We ran HSEsol on NaAlPo2 (space group I4/mcm) and found that its net spin moment is 0.00 μB/atom.
When Bi₂AlS₄I (space group C2/m, monoclinic) is calculated with HSE06 hybrid DFT, the calculated minimum direct band gap is 2.32 eV.
We ran HSE06 hybrid DFT on Cs₂CdGeBr₆ (space group P4mm, tetragonal) and found that its calculated bandgap energy is 1.60 eV.
When Ba₃As₂S₈ (space group C2/c, monoclinic) is calculated with r2SCAN meta-GGA, the calculated bandgap energy is 2.05 eV.
We ran HSE06 hybrid DFT on chalcopyrite LiInSe₂ and found that its calculated minimum direct band gap is 2.61 eV. When LiInSe2 (Pna21) is measured, the band gap is 2.8 eV (295 K, optical absorption).
When Ti5Si2C3 (space group R-3m) is calculated with r2SCAN meta-GGA, the volume is 12.3 Å³/atom.
When BiAuF₆ (space group C2/c, monoclinic) is calculated with HSE06 hybrid DFT, the calculated minimum direct band gap is 3.51 eV and the bandgap calculated with spin–orbit coupling (SOC) is 3.53 eV.
We ran GGA-PBE on TlInS₂-III and found that its net spin moment is 0.00 μB/atom.
We ran DD-RSH-CAM with spin-orbit coupling on InSbSe3 (space group Pnma) and found that its calculated bandgap energy is 1.65 eV. Experiment gives it a band gap of 0.92 eV (optical measurement).
We ran r²SCAN+rVV10 on MnCrOCl₅ (space group P1, triclinic) and found that its ΔEf is -1.46 eV/atom.
When SrLaCuFeO5 (space group Pmmm) is calculated with r2SCAN meta-GGA, the net spin moment is 0.00 μB/atom.
We ran r2SCAN meta-GGA on PdSn2Bi (space group P-3m1) and found that its ΔEf is -0.20 eV/atom.
We ran r2SCAN meta-GGA on KTi2H7 (space group Amm2) and found that its ΔEf is -0.32 eV/atom.
We ran r²SCAN+rVV10 on MgBeI4 (space group I-42m) and found that its ΔEf is -0.88 eV/atom.
We ran an optimally tuned hybrid with spin-orbit coupling on Ba2TeF2 (space group I4/mmm) and found that its calculated bandgap energy is 3.79 eV.
When chalcopyrite-type ZnGeP₂ is calculated with GGA-PBE, the volume is 20.5 Å³/atom. In the lab, it shows a volume of 20.05 Å³/atom (diffraction).
When tetragonal MnCuAs is calculated with r2SCAN meta-GGA, the maximum local magnetic moment is 3.48 Bohr magnetons, the magnetisation μ0M is 0.00 T, the magnitude of the spin polarization at the Fermi level is 0.0 % and the energy change from FM to the most stable non-FM ordering is -111 meV per magnetic atom. Experiment gives MnCuAs (tetragonal Cu2Sb type, P4/nmm) an ordered moment of 3.6 μB (film, for Mn, 300 K, neutron diffraction).
When Cs₂P₃ (space group Fmmm, orthorhombic) is calculated with DD-RSH-CAM with spin-orbit coupling, the calculated bandgap energy is 1.94 eV.
When LiLaTiO₄ (space group P4/nmm, tetragonal) is calculated with HSE06 hybrid DFT, the net spin moment is 0.00 μB/atom.
We ran r²SCAN+U on Na₂FeF₄ (space group Pbam, orthorhombic) and found that its calculated bandgap energy is 2.82 eV.
When ScAl2 (space group P63/mmc) is calculated with GGA-PBE, the mass per unit volume is 3.01 g/cm3, the energy relative to competing phases is 6 meV per atom, the E_coh is 4.14 eV/atom and the density of states at the Fermi level is 0.64 per eV per atom. As measured, ScAl2 (Fd-3m) has a density of 3.017 g/cm³ (X-ray density).
We ran r²SCAN+rVV10 on BaP7 (space group P-1) and found that its volume is 26.8 Å³/atom.
When NpMn₂Ge₂ (space group I4/mmm, tetragonal) is calculated with GGA-PBE, the ΔEf is -0.18 eV/atom.
When Cs₂HgFe(CN)₆ (space group Fm3̄m, cubic) (ISPIN = 1) is calculated with r²SCAN+rVV10, the mass per unit volume is 3.61 g/cm3 and the E_coh is 5.18 eV/atom.